{"formula": "Ag₂GaS₄Y", "sg": "I4̄, tetragonal", "case": "on the lattice of ScAg2GaS4", "xc": "MACE-MPA-0 (machine-learned potential)", "remark": "without LO-TO splitting", "top zone-centre optical mode [cm-1]": 332}
{"formula": "SiW", "sg": "P4/nmm, tetragonal", "case": "+2% uniaxial strain along [100], other dimensions held", "xc": "DFT (PBEsol)", "remark": "without LO-TO splitting", "top zone-centre optical mode [cm-1]": 373}
{"formula": "FeNb₂PtSn₂", "sg": "I4̄2d, tetragonal", "case": "-1.5% biaxial strain in the (100) plane", "xc": "DFT (PBEsol)", "remark": "without LO-TO splitting", "top zone-centre optical mode [cm-1]": 284}
{"formula": "AlCuMo₃Nb₃", "sg": "R3, rhombohedral", "xc": "MACE-MPA-0 (machine-learned potential)", "remark": "without LO-TO splitting", "top zone-centre optical mode [cm-1]": 280}
{"formula": "AlGaIn₄P₆", "sg": "P3m1, trigonal", "xc": "DFT (PBEsol)", "remark": "without LO-TO splitting", "top zone-centre optical mode [cm-1]": 432}
{"formula": "NaTaN2", "sg": "I-42d", "xc": "DFT (PBEsol)", "remark": "doubtful; without LO-TO splitting", "top zone-centre optical mode [cm-1]": 972}
{"formula": "Ti3Si", "sg": "I4/mmm", "case": "on the lattice of Ti3Ge", "xc": "HSE06 hybrid DFT", "remark": "without LO-TO splitting", "top zone-centre optical mode [cm-1]": 325}
{"formula": "ordered In₀.₂Al₀.₈N", "sg": "Imm2, orthorhombic", "xc": "DFT (PBEsol)", "remark": "without LO-TO splitting", "top zone-centre optical mode [cm-1]": 768}
{"formula": "GaH₁₂NSn₃", "sg": "R3m, rhombohedral", "xc": "PET-MAD-S 1.6+D3(BJ) (machine-learned potential)", "remark": "without LO-TO splitting", "top zone-centre optical mode [cm-1]": 2066}
{"formula": "SnPt2S2Se4", "sg": "Cm", "xc": "r2SCAN+D3(BJ)", "remark": "without LO-TO splitting", "top zone-centre optical mode [cm-1]": 307}
{"formula": "wurtzite AsB", "sg": "P6₃mc, hexagonal", "case": "+0.5% biaxial strain in the (10-10) plane", "xc": "r2SCAN meta-GGA", "remark": "without LO-TO splitting", "top zone-centre optical mode [cm-1]": 700, "experiment": "unstrained AsB (zinc blende, F-43m): highest zone-centre phonon 698 cm⁻¹ (single crystal, 294 K, Raman spectroscopy)"}
{"formula": "CaAg", "sg": "Cmcm", "xc": "MACE-MPA-0 (machine-learned potential)", "remark": "without LO-TO splitting", "top zone-centre optical mode [cm-1]": 150}